Computed values

Within r²SCAN, tetragonal AlFeLa2O6 (P4/mmm) is found to have a near-Fermi-level density of states (DOS, window half-width ≈ 0.2 eV) of 0.094 states/eV per atom and a spin polarization near the Fermi level of -35.80 %.
Within rigid-ion Morse (force field), orthorhombic Ba2O6TiZr (Pmm2) (sheared by +0.75% between the [001] and [100] axes) (remark: doubtful) is found to have a total energy per atom referenced to zero strain of 0.239 meV/atom and a shear stress of 0.735 GPa.
Within PBE, tetragonal ordered Zr0.5Ti0.5S2 (P-4m2) is found to have a volume of 19.7 Å^3/atom.
Within PBEsol, rhombohedral AsBBiP (R3m) is found to have a volume of 20.9 Å^3/atom.
Within r²SCAN, tetragonal ordered CsCl0.5Br0.5 (P4/mmm) ((001) in-plane biaxial strain of +3.6%) is found to have a volume of 40.2 Å^3/atom.
Ca2Cr2O5 (Pbam) (+2% biaxial strain in the (001) plane) was studied in r²SCAN (remark: not the ground state), where its volume equals 11.9 Å^3/atom.
Within PBE+D3(BJ), tetragonal arsenic pentafluoride (AsF5) (I4/m) is found to have a lattice parameter c of 3.856 angstrom, a D_calc of 3.429 g/cc, an average nearest-neighbor distance of 1.761 angstrom, a minimum first-shell coordination distance d_min of As of 1.728 angstrom and a maximum distance from As to its first-shell neighbors of 1.928 angstrom.
Within CHGNet 0.3.0+D3(BJ) (machine-learned potential), trigonal HfS4Sn (P-3m1) is found to have a volume of 21.9 Å^3/atom.
Within r2SCAN+D3(BJ)-ATM, rhombohedral Mo2O11V2 (R-3m) (-1.5% uniaxial strain parallel to [0001]) is found to have an electron effective mass m* of 0.69 m_e.
Within PBE+U, rhombohedral Cu12Eu2Ga2Zn3 (R-3m) is found to have a magnetic moment per atom of 0.76 μB/atom.
tetragonal trisodium phosphate (Na3PO4) (I-42m) was studied in LDA, where its lowest optical phonon frequency at Γ (imaginary shown as negative) equals 119.1 cm^-1.
Within PBEsol, orthorhombic AsGaInSb (Pmm2) ((100) in-plane biaxial strain of +1.6%) is found to have a maximum distance from Sb to its first-shell neighbors of 2.791 angstrom and an out-of-plane strain ε⊥ for the (100) orientation of -0.983 %.
triclinic S2SeTeZn4 (P1) (ordering with P1 symmetry, 58% of pairs unlike) was studied in r²SCAN (remark: doubtful: it includes the strain energy of another functional's geometry), where its energy relative to the Cm ordering equals 6.232 meV/atom.
MnTe2 (Pa-3) (-1.5% biaxial strain in the (110) plane) was studied in LAK, where its magnetic moment per atom equals 1.16 μB/atom.
orthorhombic BiHf2KO6 (Amm2) (+4.5% equibiaxial strain in (001), other strain components zero) was studied in PBE (remark: doubtful), where its total energy per atom referenced to zero strain equals 57.29 meV/atom.
Within PBEsol, hexagonal aluminum nitride (AlN) (P-6m2) is found to have a volume of 8.8 Å^3/atom. When AlN (P63mc) is measured, the volume is 10.43 Å³/atom (diffraction).
fluorite-type CoSi2 (Fm-3m) (-1% uniaxial strain along [111]) was studied in GFN1-xTB (tight binding), where its total energy per atom referenced to zero strain equals 0.637 meV/atom and its longitudinal stress in uniaxial tension (+) or compression (−) equals -1.590 GPa.
trigonal Al2K2O7Sb2 (P-3m1) (sheared by +3.6% between the [1-100] and [0001] axes) was studied in PET-MAD-S 1.6 (machine-learned potential), where its total energy per atom referenced to zero strain equals 0.678 meV/atom and its shear stress equals 0.368 GPa.
monoclinic CoGe4Ni2Ru (Pm) ((001) in-plane biaxial strain of +3%) was studied in MACE-MPA-0 (machine-learned potential), where its total energy per atom referenced to zero strain equals 17.25 meV/atom and its ⟨σ∥⟩ (tension positive) equals 6.168 GPa.
A freestanding sheet of HfSSe was studied in LDA (remark: doubtful: it includes the strain energy of another functional's geometry), where its E_form equals -1.46 eV/atom.
hexagonal C3Mo2SiZr2 (P63mc) (-2% uniaxial strain parallel to [0001]) was studied in PBEsol, where its near-Fermi-level density of states (DOS, window half-width ≈ 0.4 eV) equals 0.358 states/eV per atom, its total energy per atom referenced to zero strain equals 4.599 meV/atom and its longitudinal stress in uniaxial tension (+) or compression (−) equals -5.687 GPa.
Within HSEsol, orthorhombic Hf2O8TiZr (Cmmm) is found to have a calculated direct gap Eg,dir of 4.248 eV.
monoclinic MoReS2Se2 (Pm) was studied in PBE+D3(BJ), where its minimum first-shell coordination distance d_min of Se equals 2.499 angstrom and its maximum distance from Se to its first-shell neighbors equals 2.567 angstrom.
tetragonal AlBi2Cl2Pd3 (I-4m2) (at p = 0.5 GPa) was studied in PBE+D3(BJ), where its near-Fermi-level density of states (DOS, window half-width ≈ 0.2 eV) equals 0.316 states/eV per atom.